Calculated properties

PBE predicts that the (110) surface of InBi (space group F-43m) (4.8 Å film) has an E_vac − E_VBM of 4.4 eV.

PBE gives the (110) surface of Pb5Se4Te (space group C2/m) (8.2 Å film) an E_vac − E_VBM of 4.6 eV.

HSE06 predicts that a free-standing 2D crystal of Zn2NCl (space group R3m, no. 160) (N = 2 layers) (remark: doubtful) has an E_vac − E_VBM of 4.1 eV.

PBEsol predicts that the (11-20) surface of Ba2PCl (space group R-3m) (4.6 Å film) has an E_vac − E_VBM of 2.9 eV.

LDA gives a (11-20)-oriented ordered In0.2Ga0.4Al0.4Sb surface (space group R3m, no. 160) (4.4 Å thin film) an E_vac − E_VBM of 5.1 eV.

LDA predicts that a free-standing 2D crystal of α-GeSe (N = 2 layers) has an E_vac − E_VBM of 4.8 eV. Measurements on GeSe (orthorhombic (GeS-type, Pnma)) find an ionisation energy of 5.47 eV (photoemission).

PBEsol predicts that a (11-20)-oriented CoNaOTe surface (space group R3m, no. 160) (6.5 Å thin film) (remark: doubtful: the cells may differ in a second way, such as a distortion that only some of them made, so their differences needn't come from the stated change) has an E_vac − E_VBM of 4.0 eV.

PBE predicts that the (11-20) surface of Al2CTe (space group R3m) (3.6 Å film) has an E_vac − E_VBM of 5.0 eV.

optB88-vdW gives a (11-20)-oriented ordered Ga0.4Al0.6As0.8Sb0.2 surface (space group R3m, no. 160) (8.2 Å thin film) an E_vac − E_VBM of 5.2 eV.

r2SCAN+rVV10 gives a free-standing 2D crystal of PtHf4S8Te2 an E_vac − E_VBM of 5.1 eV.

r2SCAN+rVV10 gives a free-standing 2D crystal of rhombohedral BN (N = 2 layers) (remark: doubtful) an E_vac − E_VBM of 6.0 eV.

LDA predicts that the (110) surface of rock-salt SnSe (space group Fm-3m) (12.6 Å film) has an E_vac − E_VBM of 4.6 eV. In experiments on SnSe (orthorhombic (GeS-type, Pnma)), the ionisation energy is 4.92 eV ((100) face, XPS secondary cut-off).

LDA predicts that a free-standing 2D crystal of ordered W0.5Mo0.5S2 (space group Pmmn, no. 59) (thickness 1 layer) has an E_vac − E_VBM of 6.0 eV.

PBE+D3(BJ) gives the (001) surface of stishovite (SiO2) (space group P42/mnm) (8.0 Å film) an E_vac − E_VBM of 6.7 eV. As measured, SiO2 (amorphous) has an ionisation energy of 9.4 eV.

PBEsol gives the (11-20) surface of GeSiCSn (space group R3m) (3.7 Å film) an E_vac − E_VBM of 5.0 eV.

HSEsol gives a free-standing 2D crystal of Sc2Te3 an E_vac − E_VBM of 5.8 eV.